Simulation summary

formula, symmetry, case, theory, remark, result, experiment
HgZn4Se4Te, Imm2, -2.4% biaxial strain in the (001) plane, PBEsol+D3, -, theoretical energy band gap 0.55 eV, -
SrPd2As2, P4/nmm, -, PBE, -, density of states within about 0.2 eV of the Fermi energy 0.493 states/eV per atom, -
Hf2ZrNbO8, #38, -, PBEsol, -, formation enthalpy -3.31 eV per atom, -
Cd10SSe8Te, #8, -, PET-MAD-S 1.6 (machine-learned potential), -, bulk modulus B0 47 GPa, -
Te-I, -, +1.2% uniaxial strain along [0001], PBE+D3(BJ), -, elastic strain energy 0.784 meV atom⁻¹; uniaxial normal stress (compression negative) 0.665 GPa, -
ThAu2Al2, #129, -0.75% biaxial strain in the (110) plane, r2SCAN, -, lattice parameter along the a axis 4.397 Å; cell parameter along the c axis 10.33 Å; theoretical density 11.30 g/cm^3; average nearest-neighbor distance ⟨dNN⟩ 2.688 Å; smallest first-neighbour distance of thorium 3.314 Å; longest Th bond length in the first coordination shell 3.414 Å, -
WTi3C4, #166, -1% biaxial strain in the (0001) plane, PBEsol, -, out-of-plane strain ε⊥ for the (0001) orientation 0.640 %, -
Ni7Al2Ge2, #187, "-2.25% biaxial strain in the (0001) plane, other dimensions held", MACE-MPA-0 (machine-learned potential), -, elastic strain energy 17.91 meV atom⁻¹; mean in-plane normal stress in the tension-positive convention -10.84 GPa, -
Hf6NbC4N3, #160, -2% biaxial strain in the (11-20) plane, PBEsol, -, theoretical energy band gap 0.00 eV, -
ordered W0.75Mo0.25Se2, #25, at 3 GPa, PBE+D3(BJ), -, lattice parameter along the a axis 3.249 Å; length of lattice vector b 12.41 Å; cell parameter along the c axis 5.627 Å; theoretical density 9.362 g/cm^3; average nearest-neighbor distance ⟨dNN⟩ 2.522 Å; smallest first-neighbour distance of selenium 2.518 Å, -
RhPt, #166, -, PBEsol, -, lowest zone-center optical phonon frequency (negative if imaginary) 125.6 cm⁻¹, -
AuBr, -, "sheet, +2% biaxial strain in its plane", PBEsol, -, elastic strain energy 2.349 meV atom⁻¹; mean in-plane 2D stress (positive = tensile) 0.437 N/m, -
Ga3V2As3, #155, -, PBEsol, -, density of states within about 0.2 eV of the Fermi energy 0.622 states/eV per atom; spin polarisation near the Fermi level 27.10 %; maximum local spin moment 0.704 μ_B, -
K2GeAs2, #72, +1% biaxial strain in the (001) plane, MACE-MPA-0 (machine-learned potential), -, volume per atom 31.9 Å^3/atom, unstrained K2GeAs2 (Ibam): volume 30.58 Å³/atom (diffraction)
Pb2FeTaO6, #123, -, r2SCAN, not the ground state, net spin moment 0.48 Bohr magnetons per atom, -
HfGe2SiO8, #143, -, PBEsol, -, theoretical density 3.445 g/cm^3; average nearest-neighbor distance ⟨dNN⟩ 1.705 Å; lattice parameter along the a axis 5.315 Å; cell parameter along the c axis 9.454 Å; mean distance between the hafnium site and the 4 closest atoms 1.929 Å, -